Computed values

WC predicts that TiSiO4 (space group Cmmm) has a mean electron mass of 0.80 m_e. DFT (r2SCAN) gives IrAu$_{2}$ (space group I4/mmm) a volume of 16 Å³/atom. DFT (PBEsol) predicts that LaScO3 (space group P-6m2) has an elastic constant C13 of 51.89 GPa, an elastic constant C33 of 343.6 GPa, an elastic constant C44 of 23.90 GPa, a Poisson's ratio (Hill average) of 0.355, a longitudinal speed of sound in a polycrystal of 6.286 km/s and a transverse speed of sound in a polycrystal of 2.980 km/s. PET-OMat-S (machine-learned potential) predicts that ZnGa$_{4}$As$_{4}$S (space group R3m) has a bulk modulus of 60 GPa. DFT (LDA) gives CaLa2SnN (space group P4/mmm) a density of states within about 0.4 eV of the Fermi level of 0.475 states/eV per atom. DFT (PBEsol) gives MgHgS$_{2}$ (space group R3m) an energy of formation of -0.8 eV/atom. DFT (PBEsol) gives CdMgTe$_{2}$ (space group P4/mmm) (remark: without LO-TO splitting) a top optical phonon of 157 cm-1. DFT (r2SCAN) predicts that Y3PdZn2 (space group P4/mmm) has a density of states within about 0.2 eV of the Fermi level of 0.627 states/eV per atom. PET-OMat-S (machine-learned potential) gives Co$_{2}$PtNiAlSi (space group I2$_{1}$2$_{1}$2$_{1}$) a volume of 14 Å³/atom. DFT (PBEsol) predicts that ScInSe$_{2}$O$_{6}$F$_{2}$ (space group Pm) has a volume of 15 Å³/atom. DFT (PBEsol) gives CaTiF6 (space group Fm-3m) (+2% uniaxial strain along [110]) (remark: without LO-TO splitting) a top optical phonon of 639 cm-1. DFT (r2SCAN) predicts that NiGe (space group P4/nmm) has a volume of 13 Å³/atom. In the lab, NiGe (Pnma) shows a volume of 13.40 Å³/atom (diffraction).